Simulation summary

ZrPt3S8 (space group P-3m1) by HSE06+D3(BJ) -> elastic constant C13 28.56 GPa, elastic constant C33 41.76 GPa, elastic constant C44 22.37 GPa, Poisson's ratio (Hill average) 0.252
Li2BaTiO4 (space group I-42m, tetragonal), +1.5% uniaxial strain along [001] by DFT-PBEsol -> lowest optical phonon at the zone centre (negative if imaginary) 143.7 cm⁻¹, mean electronic relative permittivity 3.774, long-wavelength refractive index (mean over directions) 1.943, birefringence (extraordinary less ordinary index) 0.031
CsKPdGe2 (space group P-6m2, hexagonal), +1% biaxial strain in the (10-10) plane by DFT-PBEsol -> calculated band gap 0.4 eV
AgCu2Zn4 (space group I4/mmm, tetragonal) by DFT-PBEsol -> density of states within about 0.2 eV of the Fermi level 0.216 states/eV per atom
ordered In0.75Ga0.25Se0.75S0.25 (space group Cm, monoclinic), +1% uniaxial strain along [001] by r2SCAN+D3(BJ) -> lattice constant a 16.69 Å, lattice constant b 3.901 Å, lattice constant c 6.856 Å, density 5.128 g/cm³, mean distance to the nearest neighbour 2.533 Å, shortest distance from Se to its first shell of neighbours 2.462 Å
NaBaAgSnS4 (space group I-4, tetragonal), at 1 GPa by DFT-HSE06 -> calculated band gap 2.3 eV
Ba2LaNbO6 (space group I4/m) by MACE-MPA-0 (machine-learned potential) -> volume 17 Å³/atom; vs lab value: Ba2LaNbO6 (C2/m): volume = 16.10 Å³/atom (diffraction)
MoCo2 (space group Cmcm, orthorhombic), at 5 GPa by DFT-r2SCAN (remark: without LO-TO splitting) -> highest zone-center phonon frequency 303 cm-1
ZrRuFeSn (space group F-43m, cubic), +2.4% uniaxial strain along [110], other dimensions held by DFT-r2SCAN -> energy relative to the unstrained cell 9.237 meV/atom, uniaxial stress, positive in tension 7.551 GPa
VCu (space group P4/nmm), at 16 GPa by DFT-HSE06 -> volume 12 Å³/atom
InAl3P2Sb2 (space group R3m), +1.5% biaxial strain in the (0001) plane by DFT-PBEsol -> calculated band gap 0.4 eV
NiSi2 (space group Pnnm, orthorhombic) by DFT-PBEsol -> volume 13 Å³/atom; vs lab value: NiSi2 (Fm-3m): volume = 13.17 Å³/atom (diffraction)
Mg4RhCd (space group P4/mmm, tetragonal) by DFT-PBEsol -> formation energy -0.2 eV/atom
BiSeO (space group I4/mmm, tetragonal) by DFT-r2SCAN -> mean electron effective mass 0.28 m_e
HfZrLiAg (space group P4mm, tetragonal) by DFT-PBEsol -> formation energy 0.0 eV/atom
AlIn2GaS2Se4 (space group P1) by DFT-r2SCAN -> formation energy -0.8 eV/atom
ordered Na1.5Li0.5BeS2 (space group Cm, monoclinic) by DFT-PBEsol -> bulk modulus 41 GPa
Ba2ZnIn (space group Fm-3m, cubic) by DFT-HSE06 -> lowest optical phonon at the zone centre (negative if imaginary) 53.38 cm⁻¹
Be2CdPbSe4 (space group I-4, tetragonal) by mBEEF -> mean electron effective mass 0.39 m_e
YAgO2 (space group C2/m, monoclinic) by MACE-MPA-0 (machine-learned potential) -> volume 17 Å³/atom
CsRb3AuBr3 (space group Amm2, orthorhombic) by PET-OMat-S (machine-learned potential) -> volume 46 Å³/atom
Ti4NO (space group P2/m, monoclinic) by DFT-HSE06 -> lowest optical phonon at the zone centre (negative if imaginary) 177.0 cm⁻¹
CuAlSn2O6 (space group R3), at 16 GPa by rigid-ion Morse (force field) -> lowest optical phonon at the zone centre (negative if imaginary) 132.4 cm⁻¹
NbIrCo (space group P63/mmc, hexagonal) by DFT-HSE06 -> density of states within about 0.2 eV of the Fermi level 0.520 states/eV per atom, shear modulus (Hill average) 142.8 GPa, Young's modulus (Hill average) 369.8 GPa, elastic constant C11 518.3 GPa, elastic constant C12 245.0 GPa, elastic constant C13 160.6 GPa